Simulation summary

Formula	Space group	Case	Method	Remark	Atomic volume [Å³/atom]	experiment
ordered CsNiCl<sub>1.5</sub>I<sub>1.5</sub>	Cm, No. 8	-	CHGNet 0.3.0+D3(BJ) (machine-learned potential)	doubtful	31.5	-
MgSnSiO<sub>5</sub>	Amm2, No. 38	uniaxial strain ε = +0.8% along [001]	r²SCAN+SOC	-	11.1	-
CuPt-ordered InP<sub>0.5</sub>As<sub>0.5</sub>	-	-	PBE+D3(BJ)	-	27.3	-
CrO<sub>3</sub>	Ama2, No. 40	uniaxial strain ε = -0.75% along [001]	PET-OMAD-S+D3(BJ) (machine-learned potential)	-	13.7	unstrained CrO3 (Ama2): volume 14.71 Å³/atom (diffraction)
GeZr4O10	I4/mmm	at 16 GPa	rigid-ion Morse (force field)	-	10.2	-
NiCo<sub>2</sub>B	Pnma, No. 62	-	GGA-PBEsol	-	9.0	-
TaVO5	P21/m	-	vdW-DF-cx	-	12.9	TaVO5 (Pnma): volume 16.19 Å³/atom (diffraction)
HfGeO4	R-3m	-	r2SCAN meta-GGA	-	9.9	HfGeO4 (I41/a): volume 10.34 Å³/atom (diffraction)
ordered W<sub>0.5</sub>Mo<sub>0.5</sub>S<sub>2</sub>	P-6m2, No. 187	-	PBE+D3(BJ)	-	17.3	-
Fe<sub>2</sub>Si<sub>3</sub>	P-4c2, No. 116	-	PET-OMAD-S (machine-learned potential)	-	11.7	-
Cd2Ge2N3Cl3	R3	-	GGA-PBEsol	-	16.5	-
CuAu-ordered GaAlAs2	P-4m2	-	PET-MAD-S 1.6 (machine-learned potential)	-	22.9	-
alpha-Ta<sub>2</sub>C	-	-	DFT-LDA	-	13.3	volume 13.77 Å³/atom (293 K, diffraction)
B4 MgO	-	(11-20) biaxial strain, ε = +1.5%	vdW-DF	-	12.8	unstrained MgO (Fm-3m): volume 9.33 Å³/atom (298 K, diffraction)
W<sub>2</sub>AuAl<sub>5</sub>	P4/mmm, No. 123	-	GGA-PBE	-	15.7	-
Ge3Si8C	Cm	-3% uniaxial strain along [100]	PET-OMAD-S (machine-learned potential)	-	19.4	-
ordered Mg<sub>0.5</sub>Zn<sub>0.5</sub>O	R3m, No. 160	(0001) biaxial strain, ε = +2.4%	r2SCAN meta-GGA	-	12.2	-
ordered Sn<sub>0.75</sub>Si<sub>0.25</sub>	P3m1, No. 156	uniaxial strain ε = -0.75% along [0001]	GGA-PBE	-	32.3	-
Pd<sub>5</sub>CoGeSi<sub>2</sub>	Amm2, No. 38	-	BLYP	-	15.3	-
Ga8PAs6Sb	Pmm2	+2% biaxial strain in the (001) plane	PET-OMAD-S (machine-learned potential)	-	23.5	-
Cs<sub>2</sub>SeBr<sub>3</sub>I<sub>3</sub>	R3m, No. 160	-	SevenNet-l3i5 (machine-learned potential)	-	43.6	-
hcp Cu	P6<sub>3</sub>/mmc, No. 194	6 GPa	EAM (force field)	-	11.6	Cu (Fm-3m) at ambient pressure: volume 11.60 Å³/atom (diffraction)
ordered Ge<sub>0.5</sub>Si<sub>0.5</sub>O<sub>2</sub>	P321, No. 150	-	r2SCAN meta-GGA	-	16.7	-
InGa<sub>2</sub>B<sub>3</sub>N<sub>6</sub>	P3m1, No. 156	-	GGA-PBE	-	9.4	-